First-principles data

Within PBEsol, the (110) surface of MnP-type iridium monosilicide [Pnma] (8.4 Å thin film) is found to have a workfunction of 4.94 eV. Experiment gives IrSi (Pnma) a work function of 5.08 eV (photoemission in UHV).

Within r2SCAN, the (110) surface of BiInMg [F-43m] (12.4 Å thin film) (remark: doubtful) is found to have a workfunction of 3.90 eV.

The (11-20) surface of InZnZr4C2 [P-6m2] (6.6 Å thin film) was studied in HSE06, where its workfunction equals 3.02 eV.

Within PBEsol, the (100) surface of SnGaCu2La [P4/nmm] (8.7 Å thin film) (remark: doubtful: the cells may differ in a second way, such as a distortion that only some of them made, so their differences needn't come from the stated change) is found to have a workfunction of 4.05 eV.

Within HSE06, a film with its surfaces parallel to the (100) planes of Ni2PtTi2 (ca. 10 Å thick, in the ordered crystal's own setting) is found to have a workfunction of 3.94 eV.

The (10-10) surface of Al5Si [P-62m] (8.4 Å thin film) was studied in HSE06, where its workfunction equals 4.21 eV.

The (10-10) surface of Ag7Pd2 [P-31m] (12.8 Å thin film) was studied in HSE06, where its workfunction equals 4.33 eV.

The (311) surface of L12 Ir3V (4.6 Å thin film) was studied in LDA, where its workfunction equals 5.10 eV.

Within LDA, the (100) surface of Nb2Ir2In [P4/mbm] (7.7 Å film) is found to have a workfunction of 4.55 eV.

Within r2SCAN, the (100) surface of CoRuSc4 [I422] (6.3 Å thin film) is found to have a workfunction of 2.76 eV.

The (100) surface of Al2Ta3 [P4/mbm] (10.4 Å thin film) was studied in MGGAC, where its workfunction equals 4.40 eV.

Within PBEsol, the (100) surface of Rh8Ru [I4/mmm] (16.0 Å thin film) is found to have a workfunction of 4.66 eV.